{"compound": "Lu10CuAu", "space_group": "I4/mmm", "system": "+1.2% uniaxial strain along [001]", "method": "r²SCAN", "volume per atom [Å3/atom]": 26.7}
{"compound": "DyRuAsO", "space_group": "P4/nmm", "system": "at the lattice parameters of LaRuAsO", "method": "HSE", "calculated bandgap [eV]": 0.00}
{"compound": "WTiSi4", "space_group": "P4/nmm", "method": "GGA-PBEsol", "C33 [GPa]": 382.2, "C44 [GPa]": 192.3, "Poisson's ratio (Hill)": 0.226}
{"compound": "RbNbO3 (rubidium niobate)", "space_group": "R3m", "system": "at the lattice parameters of KNbO3", "method": "r²SCAN", "lowest zone-centre optic mode frequency (negative when imaginary) [cm-1]": 174.5, "mean electronic dielectric constant ε_∞": 5.097, "zero-frequency electronic refractive index (directional average)": 2.258, "extraordinary minus ordinary refractive index": -0.094}
{"compound": "Cd2Mg2SeTe3", "space_group": "Pmm2", "method": "GGA-PBEsol", "formation energy [eV/atom]": -0.66}
{"compound": "Ga3P2As", "space_group": "P3m1", "system": "(0001) in-plane biaxial strain of +3%", "method": "r²SCAN", "volume per atom [Å3/atom]": 22.1}
{"compound": "Co2FeAl", "space_group": "Fm-3m", "system": "+1.5% uniaxial strain along [111], other dimensions held", "method": "DFT-LDA", "net magnetic moment μ [μB per atom]": 1.22, "expt.": "unstrained Co2FeAl (Fm-3m): saturation moment per atom 1.38 μB"}
{"compound": "D022 TaPt3", "space_group": "I4/mmm", "method": "EAM (force field)", "volume per atom [Å3/atom]": 16.0, "expt.": "TaPt3 (Pmmn): volume 15.39 Å³/atom (diffraction)"}
{"compound": "SrAgPO4", "space_group": "I-4", "method": "r²SCAN", "volume per atom [Å3/atom]": 17.6}
{"compound": "MgTa2O6 (magnesium tantalate)", "space_group": "Imm2", "method": "HSE", "calculated smallest valence-to-conduction band gap at the same k-point [eV]": 4.622, "expt.": "MgTa2O6 (P42/mnm): band gap 4.28 eV (absorption edge in optical transmission)"}
{"compound": "BaSr2BPO3", "space_group": "P63mc", "method": "r²SCAN", "formation energy [eV/atom]": -2.55}
{"compound": "Sn4Se3Te", "space_group": "R-3m", "system": "+0.75% biaxial strain in the (0001) plane", "method": "PET-OMat-S (machine-learned potential)", "volume per atom [Å3/atom]": 29.1}
{"compound": "BaSrFeTaO6", "space_group": "F-43m", "method": "LDA+U", "remark": "not the ground state", "calculated bandgap [eV]": 1.49}
{"compound": "SrCa3S4", "space_group": "P4/mmm", "system": "-0.75% uniaxial strain along [110]", "method": "BEEF-vdW", "lowest zone-centre optic mode frequency (negative when imaginary) [cm-1]": 73.16}
{"compound": "HfZr2", "space_group": "P-62m", "method": "PET-OMat-S (machine-learned potential)", "volume per atom [Å3/atom]": 23.1}
{"compound": "ReCoB2", "space_group": "Amm2", "method": "GGA-PBEsol", "near-Fermi-level density of states (DOS, window half-width ≈ 0.2 eV) [states/eV per atom]": 0.553, "mean Fermi velocity ⟨v_F⟩ [10⁵ m/s]": 2.851, "Hill shear modulus [GPa]": 140.4, "Hill-averaged Young's modulus [GPa]": 371.1, "Poisson's ratio (Hill)": 0.321, "longitudinal sound speed in the polycrystalline material [km/s]": 6.526}